DFT results

formula & symmetry & system & method & remark & result & measured \\
\hline
KBiS2 & P4/mmm & (110) face, film thickness 17.8 Å & GGA-PBE & - & electron affinity 4.17 eV & - \\
SnHgSeTe & Pm & Ga substituting for Hg (next to 1 Se and 5 Te), under -1.6% of biaxial strain in the (100) plane ({100} on the underlying tetragonal axes), 1 in 8 & rVV10 & - & substitution energy -0.50 eV & - \\
HfSnGe2Si2N8 & Pm & - & GLLB-SC & - & mean electron effective mass 0.33 electron masses & - \\
molysite (FeCl3) & R-3 & sheet, 1 layer & HSE & not the ground state & largest spin moment on one atom 4.124 μB & - \\
ordered In0.5Al0.5P0.5As0.5 & P3m1 & - & GGA-PBEsol & - & volume 24.0 Å³ per atom & - \\
ordered InP0.6As0.4 & R3m & (11-20) face, film thickness 8.4 Å & GGA-PBEsol & - & surface energy 0.59 J/m² & - \\
GaAlO3 & Cm & - & GGA-PBEsol & - & volume 10.0 Å³ per atom & - \\
ScNbO4 & C2/c & - & GGA-PBE & - & mean electron effective mass 1.50 electron masses & - \\
FePd & R-3m & (11-20) face, film thickness 8.0 Å & GGA-PBEsol & - & work function 4.55 eV & - \\
B2 NiAl & - & (110) face, film thickness 22.3 Å & PET-OMat-S (machine-learned potential) & - & surface energy 1.57 J/m² & - \\
BAlAsBi & R3m & (11-20) face, film thickness 3.9 Å & GGA-PBEsol & - & computed band gap 1.06 eV & - \\
HfTa3Se5O3 & Pmm2 & - & GGA-PBE & - & density of states within about 0.4 eV of the Fermi level 0.287 states/eV per atom & - \\
CdSe2O5 & C2/c & (001) face, film thickness 13.1 Å & WC & - & electron affinity 3.56 eV & - \\
ScGaO3 & R32 & - & r²SCAN & - & computed band gap 4.60 eV & - \\
ZrO2 & Pnma & neutral Zr-site vacancy, in the oxygen-rich limit, using a cell of 24 atoms & GGA-PBEsol & - & formation energy 7.74 eV & - \\
W3Ag & P2/m & neutral Ag-site vacancy, 24 atoms/cell & GGA-PBE & - & mean outward shift of the defect site's first shell of neighbours -0.052 Å; largest shift of a host atom 0.214 Å & - \\
ordered Ga0.4Al0.6As & Cm & - & HSE & - & computed smallest direct gap 1.913 eV & - \\
Mg3ZnCd2S3Se3 & P31m & - & GGA-PBEsol & - & static dielectric constant 8.5 & - \\
ZrS2 & P21/c & (001) face, film thickness 9.3 Å & GGA-PBEsol & - & computed smallest direct gap 1.198 eV & - \\
ordered MgSn0.25Si0.75N2 & P3m1 & - & GGA-PBE & doubtful & hole mass (harmonic mean over directions) 0.877 m_e & - \\
Si7Ge3CSn3 & Cm & - & PET-MAD-S 1.6 (machine-learned potential) & - & formation energy 0.20 eV per atom & - \\
Ge2Si & C2/m & (100) face, H-passivated thin film, t = 5.9 Å & HSE06@PBE & - & electron affinity 2.77 eV & - \\
MgZn2O3 & P3m1 & - & HSE06@PBE & - & computed band gap 3.16 eV & MgZn2O3 (alloy, P63mc): band gap = 3.99 eV (film, optical transmission) \\
InGaAlAsSb2 & C222 & - & r²SCAN & - & computed band gap 0.00 eV & - \\
SnF2 & P41212 & - & GGA-PBE & - & lattice constant a 5.246 Å; lattice constant c 8.459 Å & - \\
InGa2N3 & P63mc & Al on the Ga site (site 2 of 2), 1-in-12 replacement & r²SCAN & - & substitution energy -1.87 eV & - \\
Ba2SnPbTi4O12 & Amm2 & - & GGA-PBE & - & volume 14.4 Å³ per atom & - \\
TiSnO4 & I-4m2 & In on the Sn site, 1-in-5 replacement & SevenNet-l3i5 (machine-learned potential) & - & substitution energy 1.19 eV & - \\
O'3-NaNiO2 & C2/m & - & r²SCAN & - & shortest distance between two atoms 1.900 Å & - \\
ordered TiSi0.75Ge0.25 & Fmmm & As on the Si site (next to 2 Ge, 2 Si and 8 Ti), x_As = 16.7% & AM05 & - & density of states within about 0.4 eV of the Fermi level 0.647 states/eV per atom & - \\
PdAuSn8 & C222 & - & r2SCAN+rVV10 & - & formation energy -0.10 eV per atom & - \\
SnC & P63mc & neutral C-site vacancy (site 1 of 2), in the tin-rich limit, using a cell of 32 atoms & r²SCAN & doubtful: it includes the strain energy of another functional's geometry & formation energy 2.27 eV & - \\